Formula	Space group	System	Theory	Remark	Result	experiment
CaGe(PO4)2	No. 15	-	r2SCAN meta-GGA	-	shear modulus 62 GPa; Young's modulus 152 GPa	-
Cu2V2O7	No. 2	-	Boltzmann equation in r2SCAN+U	without scattering by spins	ratio of the best direction's lattice thermal conductivity to the worst's at 300 K by the Boltzmann equation in r2SCAN+U 1.68; lattice thermal conductivity in its worst direction at 300 K by the Boltzmann equation in r2SCAN+U 2.19 W/(m K); mean lattice thermal conductivity at 300 K by the Boltzmann equation in r2SCAN+U 2.74 W/(m K); mean lattice thermal conductivity in r2SCAN+U at 300 K in grains of 50 nm 2.0 W/(m K)	-
Na5P3O10·6H2O	No. 2	-	r2SCAN+rVV10	-	static dielectric constant 5.2	-
ordered AgIn0.5Ga0.5Se2	No. 82	-	HSE06 hybrid DFT	-	calculated band gap 1.16 eV	AgIn0.5Ga0.5Se2 (alloy, I-42d): band gap = 1.4 eV (optical transmission edge)
Cr2VTe4	C2/m	-	r2SCAN+rVV10, from the optical spectrum	-	plasma energy of the free electrons 1.69 eV	-
Rb2OsO2F4	No. 12	-	HSE06 hybrid DFT	-	calculated band gap 3.15 eV	-
Cd4BeSe5	No. 82	-	perturbation theory (r2SCAN)	-	electronic permittivity, as AMSET was given it 6.4	-
antifluorite K2Te (331)	-	-	r2SCAN+rVV10	-	surface energy 0.27 J/m2	-
Cu3Mg2SbO6	No. 167	-	r2SCAN meta-GGA	-	lattice thermal conductivity along a at 300 K by the Boltzmann equation in r2SCAN 14.37 W/(m K); lattice thermal conductivity along b at 300 K by the Boltzmann equation in r2SCAN 14.37 W/(m K); lattice thermal conductivity along c at 300 K by the Boltzmann equation in r2SCAN 17.67 W/(m K); free path beyond which half of the heat is carried at 300 K by the Boltzmann equation in r2SCAN 75.7 nm; mean lattice thermal conductivity with one isotope of each element at 300 K by the Boltzmann equation in r2SCAN 15.79 W/(m K); share of the heat-carrying phonons' scattering that is by four-phonon collisions at 300 K by the Boltzmann equation in r2SCAN 13.5 %	-
Sr5As2P6	No. 12	temperature: 600, bands: hse06, carriers: holes, doping: 19	phonons at Γ and the response to a field (r2SCAN+rVV10)	-	static permittivity, as AMSET was given it 16.2; polar phonon's effective energy 27 meV	-
BiGa2Se4	P4/nnc	-	r2SCAN+rVV10	-	lattice thermal conductivity along a at 300 K by the Boltzmann equation in r2SCAN 2.22 W/(m K); lattice thermal conductivity along b at 300 K by the Boltzmann equation in r2SCAN 2.22 W/(m K); lattice thermal conductivity along c at 300 K by the Boltzmann equation in r2SCAN 4.71 W/(m K); free path beyond which half of the heat is carried at 300 K by the Boltzmann equation in r2SCAN 55.2 nm; mean lattice thermal conductivity with one isotope of each element at 300 K by the Boltzmann equation in r2SCAN 3.14 W/(m K); share of the heat-carrying phonons' scattering that is by four-phonon collisions at 300 K by the Boltzmann equation in r2SCAN 6.9 %	-
ordered GeSe0.5S0.5	No. 11	-	r2SCAN meta-GGA	-	calculated least direct gap 0.94 eV	GeSe0.5S0.5 (alloy, Pnma): smallest direct gap = 1.38 eV (polarised absorption and photoreflectance)
MnFe2Ga3	No. 65	-	r2SCAN meta-GGA	-	shear modulus 66 GPa; Young's modulus 169 GPa	-
NiGe(BO3)2 (10-14)	No. 148	-	r2SCAN+U	-	surface energy 0.97 J/m2	-
NaLa5Te8	No. 82	-	an optimally tuned hybrid (PBE-based, with a spin-orbit correction)	-	calculated excess of the least direct gap over the band gap, by the optimally tuned hybrid 0.00 eV	-
Tl2HgSnS4	No. 121	-	HSE06 hybrid DFT	-	calculated least direct gap 1.50 eV; calculated band gap with spin-orbit coupling 1.27 eV	-
SiAsN3	No. 4	-	HSE06 hybrid DFT	-	lattice thermal conductivity in its best direction at 300 K by the Boltzmann equation in HSE06 71.59 W/(m K); rise in the lattice thermal conductivity in HSE06 at 300 K with one isotope of each element 0.2 %	-
SrPrCoO4	No. 107	-	r2SCAN meta-GGA	-	volume 12.5 Å³/atom	-
Ca2PbSnTe4	No. 166	-	r2SCAN+rVV10	-	volume 32.8 Å³/atom	-
Li3Sc5S8	No. 166	-	r2SCAN meta-GGA	-	bulk modulus 75 GPa	-
SrLaO2(O2)	Cm	(11-1) surface	r2SCAN meta-GGA	-	surface energy 0.59 J/m2	-
HfSiAs	No. 129	-	r2SCAN+rVV10	-	bulk modulus 135 GPa	-
Sc2Ti2O7	C2/m	-	DD-RSH-CAM	-	calculated band gap 7.06 eV	-
CaMgBi	No. 129	-	r2SCAN+rVV10, for the best-conducting or the mean polarisation	above a zero of ε1 at 1.10 eV that is too damped to count	energy of the lowest plasmon for the best-conducting or the mean polarisation 12.26 eV	-
Rb2TcCl6	Fm-3m	-	r2SCAN+rVV10	-	shear modulus 11 GPa; Young's modulus 27 GPa	-
Ga2SiTe	No. 122	-	r2SCAN meta-GGA	-	volume 25.8 Å³/atom	-
CrNi9Al2	No. 123	-	r2SCAN meta-GGA	-	largest atomic moment 2.27 μB; magnetisation 0.02 T; size of the spin polarisation at Fermi level 81 %; lead of parallel spins over the best other order 28 meV per magnetic atom	-
Y4GeTe3	R-3m	start: r²SCAN	G₀W₀@r2SCAN	-	lifetime of electrons at 2 eV by G0W0 4.2 fs; inelastic mean free path of electrons at 2 eV by G0W0 1.5 nm; lifetime of holes at 2 eV by G0W0 6.4 fs; inelastic mean free path of holes at 2 eV by G0W0 1.62 nm; inelastic mean free path of electrons at 5 eV by G0W0 0.7 nm	-
EuGd2Te4	No. 10	-	r2SCAN meta-GGA	-	bulk modulus 32 GPa	-
La5IrS4	I4/m	-	r2SCAN meta-GGA	-	density 6.43 g/cm³; energy above competing phases 16 meV/atom; cohesive energy 5.95 eV/atom; states at Fermi level 0.89 per eV per atom	-
ikunolite (Bi4S3)	R-3m	-	HSE06 with spin-orbit coupling	-	band gap by HSE06 with spin-orbit coupling 0.00 eV; topological band gap by HSE06 0.00 eV	-
Hf5In	No. 65	-	r2SCAN meta-GGA	-	formation energy -0.10 eV/atom	-